Simulation summary

| compound | symmetry | expt. | method | remark | result |
|---|---|---|---|---|---|
| Na2LaYS4 | P2/m | - | DFT-HSE06 | - | computed Eg^dir 3.33 eV; computed band gap including spin-orbit coupling 3.26 eV |
| Tl2FeF5 | P4/mmm, no. 123 | - | DFT-HSE06 | - | computed Eg^dir 4.13 eV; computed band gap including spin-orbit coupling 4.08 eV |
| Pr4O3I4 | Pmm2 | - | DFT-HSE06 | 4f levels left out | computed Eg^dir 1.66 eV; computed band gap including spin-orbit coupling 1.27 eV; computed spin-orbit-corrected direct band-gap energy 1.61 eV |
| RbTl2UBr8 | P2/m, no. 10 | - | DFT-HSE06 | - | computed Eg^dir 1.63 eV |
| SrMg2Bi2 | P-3m1, no. 164 | - | GW (G0W0 from r²SCAN) | - | computed Eg^dir 1.50 eV; quasiparticle weight at the valence band maximum 0.77; QP renormalization factor Z_CBM 0.79; computed band gap including spin-orbit coupling 0.93 eV; computed spin-orbit-corrected direct band-gap energy 0.93 eV |
| Ba3TiMo2O9 | C2 | - | DFT-HSE06 | - | computed Eg^dir 1.40 eV |
| C12H14N4NiO6 | P-1, no. 2 | - | DFT-HSE06 | - | computed Eg^dir 3.50 eV |
| Zr3O3N2 | Cm, no. 8 | - | DFT-HSE06 | - | computed Eg^dir 4.12 eV; computed band gap including spin-orbit coupling 3.87 eV |
| BaPbSn2Se4 | P2/m, no. 10 | - | DFT-HSE06 | - | computed Eg^dir 0.74 eV; computed band gap including spin-orbit coupling 0.31 eV; computed spin-orbit-corrected direct band-gap energy 0.31 eV |
| NaPr3Ge4O13 | P-1, no. 2 | - | DFT-r2SCAN | 4f levels left out | computed Eg^dir 4.18 eV |
| ordered CrSe1.5S0.5 | P3m1, no. 156 | - | DFT-HSE06 | - | computed Eg^dir 0.55 eV |
| GaSiP3 | Pnma, no. 62 | - | DFT-HSE06 | - | computed Eg^dir 1.26 eV; computed band gap including spin-orbit coupling 0.31 eV; computed spin-orbit-corrected direct band-gap energy 1.26 eV |
| CeSnBr6 | C2/m, no. 12 | - | DFT-HSE06 | - | computed Eg^dir 1.43 eV; computed band gap including spin-orbit coupling 1.15 eV; computed spin-orbit-corrected direct band-gap energy 1.30 eV |
| MgInCrS4 | Imma, no. 74 | - | DFT-HSE06 | - | computed Eg^dir 2.68 eV |
| RbGeCl2F | P2_1/m, no. 11 | - | DFT-HSE06 | - | computed Eg^dir 5.29 eV; computed band gap including spin-orbit coupling 5.28 eV |
| ordered MoSe0.5S1.5 | P3m1, no. 156 | MoSe0.5S1.5 (alloy, P63/mmc): optical gap 1.79 eV (1 layer, photoluminescence) | GW (G0W0 from r²SCAN) | - | computed Eg^dir 1.55 eV; quasiparticle weight at the valence band maximum 0.75; QP renormalization factor Z_CBM 0.74; computed band gap including spin-orbit coupling 1.10 eV; computed spin-orbit-corrected direct band-gap energy 1.46 eV |
| Cs3NaHg2H8 | P-3m1, no. 164 | - | DFT-HSE06 | - | computed Eg^dir 4.01 eV; computed band gap including spin-orbit coupling 3.93 eV; computed spin-orbit-corrected direct band-gap energy 3.98 eV |
| ScH2Cl3 | P63/mmc | - | DFT-HSE06 | - | computed Eg^dir 3.94 eV; computed band gap including spin-orbit coupling 3.94 eV |
| Ag2AuNpO6 | C2/m, no. 12 | - | DFT-HSE06 | - | computed Eg^dir 1.59 eV; computed band gap including spin-orbit coupling 1.43 eV; computed spin-orbit-corrected direct band-gap energy 1.56 eV |
| BaSrCu2Sb2 | P-3m1, no. 164 | - | DFT-HSE06 | - | computed Eg^dir 0.73 eV; computed band gap including spin-orbit coupling 0.00 eV |
| C9H12O5 | P-1, no. 2 | - | DFT-HSE06 | - | computed Eg^dir 6.20 eV; computed band gap including spin-orbit coupling 6.20 eV |
| YCuGeSe3 | Cmcm | - | DFT-HSE06 | - | computed Eg^dir 0.98 eV; computed band gap including spin-orbit coupling 0.92 eV |
| tetradymite-type Bi2Te2Se | R-3m | band gap 0.3 eV (n-type) | GW (G0W0 from r²SCAN) | - | computed Eg^dir 0.76 eV; quasiparticle weight at the valence band maximum 0.76; QP renormalization factor Z_CBM 0.78 |
| orthorhombic aluminum tungstate | - | - | DFT-HSE06 | - | computed Eg^dir 6.18 eV; computed band gap including spin-orbit coupling 6.08 eV; computed spin-orbit-corrected direct band-gap energy 6.12 eV |
| Ba3Fe2HfO8 | P-3m1, no. 164 | - | DFT-HSE06 | - | computed Eg^dir 4.29 eV; computed band gap including spin-orbit coupling 4.12 eV |
| Na4CuTeO6 | C2/c, no. 15 | - | DFT-r2SCAN | - | computed Eg^dir 2.20 eV; computed band gap including spin-orbit coupling 1.58 eV |
| Cs3KTh2S6 | C2/m, no. 12 | - | DFT-HSE06 | - | computed Eg^dir 2.91 eV; computed band gap including spin-orbit coupling 2.87 eV; computed spin-orbit-corrected direct band-gap energy 2.87 eV |
| C9H15NO | P21 | - | DFT-HSE06 | - | computed Eg^dir 6.45 eV; computed band gap including spin-orbit coupling 6.41 eV |
| Ga2SnTe | I-42d, no. 122 | - | DFT-HSE06 | - | computed Eg^dir 0.70 eV; computed band gap including spin-orbit coupling 0.50 eV; computed spin-orbit-corrected direct band-gap energy 0.50 eV |
| ordered BaSe0.5S0.5 | R3m, no. 160 | - | DFT-HSE06 | - | computed Eg^dir 3.23 eV; computed band gap including spin-orbit coupling 2.94 eV |
| Li4CrMoO6 | C2, no. 5 | - | DFT-HSE06 | - | computed Eg^dir 2.07 eV |
| CsK2RhO4 | I-42m | - | DFT-HSE06 | - | computed Eg^dir 2.57 eV; computed band gap including spin-orbit coupling 2.54 eV |